Simulation summary

At the SCAN level, TiZrSr$_{2}$O$_{6}$ (Fm$\bar{3}$m, cubic) (on the lattice of Ba2ZrTiO6) shows an electron effective mass m* of 0.70 m_e.
At the revPBE level, LaAl4 (I4/mmm) shows a calculated band gap of 0.00 eV.
At the DFT-PBEsol level, GeSi2 (Cm) (+2% uniaxial strain along [100], other dimensions held) shows a calculated band gap of 0.27 eV.
At the HSE06@PBE level, InGaAlN3 (Imm2) (+1.2% biaxial strain in the (001) plane) shows a calculated direct band gap of 2.303 eV.
At the PBE+D3(BJ) level, W$_{3}$TaS$_{6}$Te$_{2}$ (P$\bar{6}$m2, hexagonal) shows a D(E) averaged from about 0.4 eV below to about 0.4 eV above E$_{F}$ of 0.212 states/eV per atom.
At the DFT-PBEsol level, BiCrO$_{3}$ (bismuth chromite) (R32, rhombohedral) (-1% uniaxial strain along [0001]) shows a mean transverse strain ε$_{trans}$ of 0.320 %.
At the DFT-PBE level, Ti3Pd4NiSi8 (Pm) (-1.5% uniaxial strain along [100]) shows a volume of 14.6 Å³ per atom.
When BaB2S4 (Cc) is measured, a = 6.646, b = 15.7, c = 6.031 Å (diffraction structure determination, on the paper's own axes). According to DFT-PBEsol, BaB$_{2}$S$_{4}$ (Cc, monoclinic) (+2.4% biaxial strain in the (100) plane) has an a-axis lattice constant of 6.474 Å, a b lattice parameter of 15.98 Å, a lattice parameter c of 6.143 Å, a ρ of 3.214 g/cm^3, a ⟨d$_{NN}$⟩ of 2.040 Å and a shortest Ba nearest-neighbour distance of 3.219 Å.
According to DFT-PBE, Zn$_{6}$Cr$_{6}$B (Fd$\bar{3}$m, cubic) has an a-axis lattice constant of 11.17 Å.
At the LAK level, SrHfO3 (R3m) (on the lattice of SrTiO3) (remark: doubtful) shows an electron effective mass m* of 0.45 m_e.
At the PET-OMAD-S (machine-learned potential) level, fluorite-type LaH2 (Fm-3m) (+1.5% uniaxial strain along [001], other dimensions held) shows an E$_{strain}$ of 0.095 meV per atom and a stress along the uniaxial loading direction (positive for tension) of 0.102 GPa.
According to DFT-PBE, Fe3InO6 (R3) (on the lattice of Fe3GaO6) has a max. atomic spin moment m$_{s}$ of 3.739 μB.
At the r2SCAN+rVV10 level, WTiS3Se (P3m1) shows a D(E) averaged from about 0.2 eV below to about 0.2 eV above E$_{F}$ of 0.261 states/eV per atom.
According to DFT-PBE, CaKCO$_{3}$F (P$\bar{6}$m2, hexagonal) (-2% biaxial strain in the (0001) plane) (remark: doubtful) has a m$_{h}$* (harmonic average over directions) of 1.442 m_e.
According to DFT (LDA), an isolated sheet of GeSb$_{2}$SeTe$_{3}$ (-1% uniaxial strain along a shortest lattice vector) has an E$_{strain}$ of 0.697 meV per atom and a σ$_{2D}$ (uniaxial, tensile positive) of -1.043 N/m.
Experimentally, C (diamond, Fd-3m) has an electron mass of 0.386 m_e (single crystal, conductivity, time-resolved cyclotron resonance). At the DFT-PBEsol level, BC8 carbon shows an electron effective mass m* of 0.43 m_e.
At the DFT (LDA) level, ZnMg$_{2}$O$_{3}$ (I4/mmm, tetragonal) (+1.6% uniaxial strain along [100], other dimensions held) shows a calculated band gap of 2.32 eV.
At the DFT (LDA) level, WZrSi$_{2}$ (Pmmm, orthorhombic) shows a D(E) averaged from about 0.2 eV below to about 0.2 eV above E$_{F}$ of 0.550 states/eV per atom and a Fermi-surface average of v$_{F}$ of 5.442 10⁵ m/s.
At the DFT-r2SCAN level, Ti$_{6}$HfN$_{7}$ (I4/mmm, tetragonal) (+2% biaxial strain in the (001) plane) shows an a-axis lattice constant of 3.095 Å, a lattice parameter c of 29.77 Å, a ρ of 6.564 g/cm^3, a ⟨d$_{NN}$⟩ of 2.095 Å, a shortest Hf nearest-neighbour distance of 2.189 Å and a maximum distance from Hf to its first-shell neighbors of 2.193 Å.
At the TPSS level, CrMoO$_{3}$S$_{3}$ (Pm, monoclinic) (at 3 GPa) shows a calculated band gap of 0.00 eV.
According to DFT-PBEsol, WCoSi2 (P4/mmm) (remark: doubtful) has a Fermi-surface average of v$_{F}$ of 3.680 10⁵ m/s.
According to DFT-PBE, LaGaO$_{3}$ (lanthanum gallium oxide) (Imma, orthorhombic) (-1.5% uniaxial strain along [001]) has a maximum distance from La to its first-shell neighbors of 2.511 Å and a mean transverse strain ε$_{trans}$ of 0.485 %.
According to PET-OMAD-S (machine-learned potential), an isolated sheet of MoS$_{2}$ (moly disulfide) (-1% uniaxial strain along a shortest lattice vector) has a lowest ω$_{opt}$(Γ) (< 0 if imaginary) of 264.5 cm^-1.
According to RPBE, Zn$_{2}$VLa (P4/mmm, tetragonal) (remark: not the ground state) has a Fermi-surface average of v$_{F}$ of 2.422 10⁵ m/s, a spin polarization near the Fermi level of -1.76 % and a max. atomic spin moment m$_{s}$ of 1.639 μB.